Computed values

monoclinic Fe3CoNi3 intermetallic [Cm, monoclinic]; DFT (PBE); near-Fermi-level density of states (DOS, window half-width ≈ 0.2 eV): 0.973 states/eV per atom; spin polarization around the Fermi energy: -57.85 %; max. atomic spin moment ms: 2.546 μ_B
orthorhombic MnCoPtPd intermetallic [Pmmm, orthorhombic], constrained to the MnCoPtNi lattice; DFT (PBEsol) (remark: doubtful); near-Fermi-level density of states (DOS, window half-width ≈ 0.2 eV): 1.185 states/eV per atom; spin polarization around the Fermi energy: 41.02 %
IrRhAl2 [P4/mmm]; DFT (PBEsol); near-Fermi-level density of states (DOS, window half-width ≈ 0.2 eV): 0.273 states/eV per atom; Fermi-surface average of vF: 4.479 10⁵ m/s; shear modulus (VRH average): 106.0 GPa; isotropic Young's modulus in the Voigt–Reuss–Hill (VRH) scheme: 275.7 GPa; stiffness matrix element C11: 338.2 GPa; stiffness matrix element C12: 173.6 GPa
monoclinic GaNbS2Se2 [P2/m, monoclinic]; PBE+D3(BJ); near-Fermi-level density of states (DOS, window half-width ≈ 0.2 eV): 0.270 states/eV per atom
orthorhombic Re5FeSn2 intermetallic [Amm2, orthorhombic], at 15 gigapascals; DFT (PBE); near-Fermi-level density of states (DOS, window half-width ≈ 0.2 eV): 0.840 states/eV per atom; spin polarization around the Fermi energy: -5.70 %; max. atomic spin moment ms: 2.092 μ_B
Ti3TaSi3Ge [Pm]; r2SCAN meta-GGA; near-Fermi-level density of states (DOS, window half-width ≈ 0.2 eV): 0.521 states/eV per atom
monoclinic vanadium platinum telluride (VPtTe4) [P2/m, monoclinic], -2.4% uniaxial deformation along [100]; PBE+D3(BJ); near-Fermi-level density of states (DOS, window half-width ≈ 0.2 eV): 0.614 states/eV per atom; spin polarization around the Fermi energy: 47.74 %; max. atomic spin moment ms: 1.556 μ_B; total energy per atom referenced to zero strain: 2.231 meV atom⁻¹; uniaxial stress (tension positive): -1.101 GPa
trigonal ordered Sn0.125Si0.875 [P3m1, trigonal], ε = +3.6% along [0001], all other strain components zero; GFN1-xTB (tight binding); near-Fermi-level density of states (DOS, window half-width ≈ 0.2 eV): 0.154 states/eV per atom; total energy per atom referenced to zero strain: 14.14 meV atom⁻¹; uniaxial stress (tension positive): 5.044 GPa
monoclinic ordered PtSi0.25Ge0.75 [Pm, monoclinic], biaxially strained by -3.6% in the (001) plane; DFT (PBE); near-Fermi-level density of states (DOS, window half-width ≈ 0.2 eV): 0.475 states/eV per atom; total energy per atom referenced to zero strain: 18.05 meV atom⁻¹; mean biaxial stress (tension positive): -4.309 GPa
rhombohedral ordered Hf0.4Zr0.6N [R-3m, rhombohedral], +1% uniaxial deformation along [010]; r2SCAN meta-GGA; near-Fermi-level density of states (DOS, window half-width ≈ 0.2 eV): 0.312 states/eV per atom; total energy per atom referenced to zero strain: 1.400 meV atom⁻¹; uniaxial stress (tension positive): 3.831 GPa
orthorhombic NbCoCu intermetallic [Imma, orthorhombic], -2.4% uniaxial deformation along [001]; DFT (PBEsol); near-Fermi-level density of states (DOS, window half-width ≈ 0.2 eV): 1.288 states/eV per atom; spin polarization around the Fermi energy: 4.07 %; max. atomic spin moment ms: 0.210 μ_B; total energy per atom referenced to zero strain: 4.253 meV atom⁻¹; uniaxial stress (tension positive): -4.333 GPa
orthorhombic NiCu intermetallic [Cmmm, orthorhombic]; DFT (PBE) (remark: doubtful); near-Fermi-level density of states (DOS, window half-width ≈ 0.2 eV): 0.858 states/eV per atom
L12 Pt3Ga [Pm-3m], +4.5% uniaxial strain along [001]; PBEsol+SOC; near-Fermi-level density of states (DOS, window half-width ≈ 0.2 eV): 0.667 states/eV per atom; Fermi-surface average of vF: 3.146 10⁵ m/s
FePd [R-3m], at 3 GPa; AM05; near-Fermi-level density of states (DOS, window half-width ≈ 0.2 eV): 0.834 states/eV per atom; Fermi-surface average of vF: 3.947 10⁵ m/s; spin polarization around the Fermi energy: -66.26 %; max. atomic spin moment ms: 2.839 μ_B [experiment: FePd (P4/mmm) at ambient pressure: ordered moment = 3.01 μB (for Fe, extrapolated from room temperature to 0 K, by neutron diffraction)]
tetragonal TiWRh2 intermetallic [P4/mmm, tetragonal]; DFT (PBE); near-Fermi-level density of states (DOS, window half-width ≈ 0.2 eV): 0.894 states/eV per atom; Fermi-surface average of vF: 3.840 10⁵ m/s
cubic titanium fluoride (TiF) [F-43m, cubic], at 10 gigapascals; r2SCAN meta-GGA; near-Fermi-level density of states (DOS, window half-width ≈ 0.2 eV): 1.203 states/eV per atom; Fermi-surface average of vF: 2.312 10⁵ m/s
tetragonal WMoGeSi3 [P4mm, tetragonal], biaxially strained by +1% in the (001) plane; DFT (PBE); near-Fermi-level density of states (DOS, window half-width ≈ 0.2 eV): 0.111 states/eV per atom
In2Al3PSb4 [R3m], on the lattice of In2Ga3PSb4; PW91 (remark: doubtful); near-Fermi-level density of states (DOS, window half-width ≈ 0.2 eV): 0.037 states/eV per atom
orthorhombic ruthenium nickel phosphide (Ru3Ni3P4) [Pmm2, orthorhombic], +1.6% uniaxial deformation along [001]; DFT (PBE); near-Fermi-level density of states (DOS, window half-width ≈ 0.2 eV): 0.555 states/eV per atom; total energy per atom referenced to zero strain: 1.973 meV atom⁻¹; uniaxial stress (tension positive): 0.012 GPa
C49-TiSi2, +1.5% biaxial strain in (001), no Poisson relaxation; DFT (PBE) (remark: doubtful: the average over energy may be far from the value at the Fermi level itself, and can even change the other way); near-Fermi-level density of states (DOS, window half-width ≈ 0.2 eV): 0.272 states/eV per atom
monoclinic Pt2Pb7Sn intermetallic [Cm, monoclinic], biaxially strained by +1% in the (001) plane; DFT (PBE) (remark: doubtful: the k-mesh, or the interpolation on it, may be too coarse); near-Fermi-level density of states (DOS, window half-width ≈ 0.2 eV): 0.538 states/eV per atom
cubic MnPd2Cu intermetallic [Fm-3m, cubic]; MS2; near-Fermi-level density of states (DOS, window half-width ≈ 0.2 eV): 0.225 states/eV per atom; spin polarization around the Fermi energy: -1.54 %; max. atomic spin moment ms: 3.996 μ_B
monoclinic Ta2Ti3CN4 [Cm, monoclinic]; DFT (PBEsol); near-Fermi-level density of states (DOS, window half-width ≈ 0.2 eV): 0.583 states/eV per atom
BiSbTe3 [R3m], at 6 GPa; DFT (PBEsol) (remark: doubtful: the k-mesh, or the interpolation on it, may be too coarse); near-Fermi-level density of states (DOS, window half-width ≈ 0.2 eV): 0.356 states/eV per atom
cubic Ca3Pb intermetallic [Pm-3m, cubic], -1.6% uniaxial deformation along [001]; DFT (PBEsol) (remark: doubtful); near-Fermi-level density of states (DOS, window half-width ≈ 0.2 eV): 0.278 states/eV per atom
ZnSiSe3, isolated sheet; revPBE; near-Fermi-level density of states (DOS, window half-width ≈ 0.2 eV): 0.244 states/eV per atom
hexagonal TiBi intermetallic [P6_3/mmc, hexagonal]; DFT-LDA; near-Fermi-level density of states (DOS, window half-width ≈ 0.2 eV): 0.957 states/eV per atom; Fermi-surface average of vF: 2.186 10⁵ m/s
cubic ordered Hf0.5Zr0.5W2 [F-43m, cubic], biaxially strained by +4.5% in the (001) plane; PW91; near-Fermi-level density of states (DOS, window half-width ≈ 0.2 eV): 0.489 states/eV per atom
orthorhombic TiVCo2 intermetallic [Pmm2, orthorhombic]; DFT (PBEsol); near-Fermi-level density of states (DOS, window half-width ≈ 0.2 eV): 1.249 states/eV per atom; Fermi-surface average of vF: 2.337 10⁵ m/s
hexagonal MoReS2Se2 [P-6m2, hexagonal], ε = +1% along [1-100], all other strain components zero; optB88-vdW; near-Fermi-level density of states (DOS, window half-width ≈ 0.2 eV): 0.415 states/eV per atom
Se [Pmma], -3% biaxial strain in the (001) plane; DFT-LDA; near-Fermi-level density of states (DOS, window half-width ≈ 0.2 eV): 0.415 states/eV per atom; Fermi-surface average of vF: 10.05 10⁵ m/s
trigonal CoAgCu intermetallic [P3m1, trigonal]; r2SCAN meta-GGA (remark: not the ground state); near-Fermi-level density of states (DOS, window half-width ≈ 0.2 eV): 0.590 states/eV per atom; Fermi-surface average of vF: 4.943 10⁵ m/s; spin polarization around the Fermi energy: -55.14 %; max. atomic spin moment ms: 2.001 μ_B